Calculated properties

Calculations on rhombohedral V2CoNiSi2 (space group R3m) with GGA-PBE yield a magnetic moment per atom of 0.11 μ_B/atom.
With PBE+U, we obtain for orthorhombic ZnCoGaO4 (space group Imma) a magnetic moment per atom of 0.00 μ_B/atom.
As measured, MnBi (P63/mmc) has a saturation moment per atom of 1.98 μB (0 K). With rSCAN, we obtain for low-temperature phase MnBi (space group P63/mmc) a magnetic moment per atom of 1.97 μ_B/atom.
Experiment gives HfMnP (Pnma) a saturation moment per atom of 0.6667 μB (orthorhombic TiNiSi-type, 2 K, magnetometry). Calculations on HfMnP (space group Pnma) with GGA-PBE yield a magnetic moment per atom of 0.63 μ_B/atom.
With optB88-vdW, we obtain for VTaSe4 (space group Cmmm) a magnetic moment per atom of 0.29 μ_B/atom.
Calculations on trigonal CdCu3O4 (space group P3m1) with r²SCAN yield a magnetic moment per atom of 0.37 μ_B/atom.
In experiments on Co (P63/mmc), the saturation moment per atom is 1.7 μB (0 K). Calculations on hcp Co with DFT-LDA yield a magnetic moment per atom of 1.50 μ_B/atom.
With PBE+U, we obtain for monoclinic CuCr2Se2O10 (space group C2/m) a magnetic moment per atom of 0.33 μ_B/atom.
With WC, we obtain for orthorhombic PdCo5GeSi5 (space group Pmm2) a magnetic moment per atom of 0.17 μ_B/atom.
With GGA-PBE, we obtain for tetragonal Ba2FeSnO6 (space group P4/mmm) (-2.25% uniaxial strain along [001], other dimensions held) a magnetic moment per atom of 0.37 μ_B/atom.
Calculations on triclinic NiV2O6 with r²SCAN yield a magnetic moment per atom of 0.22 μ_B/atom.
Calculations on HgMnSe2 (space group P3m1) with GGA-PBEsol yield a magnetic moment per atom of 1.25 μ_B/atom.
Calculations on monoclinic TaVSe5 (space group Pm) with GGA-PBE yield a magnetic moment per atom of 0.10 μ_B/atom.
With PBE+U, we obtain for triclinic Cs2K2Co3O5 (space group P-1) a magnetic moment per atom of 0.00 μ_B/atom.
With WC, we obtain for tetragonal Ba2TiRuO6 (space group P4/mmm) a magnetic moment per atom of 0.00 μ_B/atom.
With r²SCAN, we obtain for orthorhombic GdScO3 (space group Pnma) (+1.6% uniaxial strain along [010], other dimensions held) a magnetic moment per atom of 1.40 μ_B/atom.
With HSE, we obtain for LiCrS2 (space group C2/m) (-1.6% biaxial strain in the (001) plane) a magnetic moment per atom of 0.00 μ_B/atom.
With r²SCAN, we obtain for ReMoS2Se2 (space group P-6m2) a magnetic moment per atom of 0.12 μ_B/atom.
Calculations on Bi2AlFeO6 (space group R3) (+3% uniaxial strain along [0001]) with WC (remark: not the ground state) yield a magnetic moment per atom of 0.50 μ_B/atom.
With r²SCAN, we obtain for monoclinic Cd2Mn3O8 (space group C2/m) a magnetic moment per atom of 0.69 μ_B/atom.
With GGA-PBEsol, we obtain for CdFe2O4 (space group I41/amd) (+2% biaxial strain in the (001) plane, other dimensions held) a magnetic moment per atom of 0.00 μ_B/atom.
With GGA-PBEsol, we obtain for NbCo2Pt (space group P4/mmm) (-1% uniaxial strain along [110]) a magnetic moment per atom of 0.18 μ_B/atom.
With GGA-PBE, we obtain for monoclinic Mo3Fe3GaGe (space group Pm) a magnetic moment per atom of 0.78 μ_B/atom.
With GGA-PBE, we obtain for cubic Cr4Ga4Al13 (space group F-43m) a magnetic moment per atom of 0.04 μ_B/atom.